We ran optB88-vdW on gamma′-WCo3 and found that its B0 is 278 GPa.
When Ge3 N8 Si3 [Pm] (+1% uniaxial strain along [001]) is calculated with DFT (PBE), the average electron effective mass is 0.36 m0.
When O5 Ti1 W1 [I4mm] is calculated with DFT (r2SCAN), the formation energy per atom is -2.57 eV/atom.
Experimentally, unstrained TaVO5 (Pnma) has a volume of 16.19 Å³/atom (diffraction). When TaVO5 [P21/m] (+1% biaxial strain in the (100) plane) is calculated with PET-OMAD-S (machine-learned potential), the cell volume per atom is 13.0 Å^3/atom.
When O5 Se1 V1 [Pnma] (on the lattice of SnSeO5) is calculated with WC, the total magnetic moment per atom is 0.14 μB per atom.
When Cu3 Pt1 [Pm-3m] is calculated with MACE-MPA-0 (machine-learned potential), the lowest q = 0 optical phonon frequency ν_opt (minus sign if imaginary) is 126.1 cm-1.
We ran DFT (PBEsol) on FePtPdNi [R3m] and found that its total magnetic moment per atom is 1.00 μB per atom.
When C2 Hf1 N2 Ti3 [Pmm2] (+3% uniaxial strain along [010]) is calculated with RPBE, the calculated band gap is 0.00 eV.
We ran PET-OMAD-S (machine-learned potential) on Hf2ZrTiO8 [I-42m] (+0.8% uniaxial strain along [100]) and found that its strain energy Es is 0.605 meV per atom and its axial stress under uniaxial loading (tensile positive) is 2.278 GPa.
We ran MACE-MPA-0 (machine-learned potential) on Cd1 Mg1 Se4 Zn2 [Cm] (remark: without LO-TO splitting) and found that its top zone-centre optical mode is 267 cm-1.
In the lab, La2 Zn17 (R-3m) shows a = 9.132, c = 13.334 Å (diffraction). When La2 Zn17 [R-3m] is calculated with DFT (PBE), the unit-cell parameter a is 9.132 Å, the lattice parameter c is 13.34 Å, the mass per unit volume is 7.187 g/cm³, the average nearest-neighbor distance is 2.671 Å, the shortest La–neighbor distance in the first coordination shell is 3.178 Å and the maximum first-shell La–neighbour separation r_max is 3.494 Å.
We ran PW91 on B2 WMo [Pm-3m] and found that its DOS within ~0.2 eV of EF is 0.525 states/eV per atom.
We ran DFT (PBE) on S1 Se1 Sn2 [R-3m] (at 2 GPa) and found that its cell volume per atom is 25.5 Å^3/atom.
When Cd1 K1 Sb1 [P4/nmm] (+0.75% uniaxial strain along [110]) is calculated with AM05, the strain energy Es is 0.128 meV per atom and the axial stress under uniaxial loading (tensile positive) is 0.238 GPa.
When Na3NbO8 [I-42m] (+1% biaxial strain in the (001) plane) is calculated with PET-OMAD-S (machine-learned potential), the strain energy Es is 0.965 meV per atom and the average in-plane stress (tensile positive) is 1.226 GPa.
When HfTi3N4 [Cmmm] (-1% biaxial strain in the (001) plane) is calculated with DFT (PBE), the DOS within ~0.2 eV of EF is 0.409 states/eV per atom.